First-principles data

HfSSe (space group P2/m), +3% biaxial strain in the (100) plane by rev-vdW-DF2 => theoretical smallest direct gap 0.827 eV
ordered W0.5Mo0.5Se2 (space group #187), under biaxial strain of -0.8% in the (0001) plane by GFN1-xTB (tight binding) (remark: doubtful: it relaxed to a cell whose proportions differ from the given one's by over 8%) => theoretical smallest direct gap 1.366 eV [measured: unstrained W0.5Mo0.5Se2 (alloy, P63/mmc): smallest direct gap = 1.56 eV (optical absorption at room temperature)]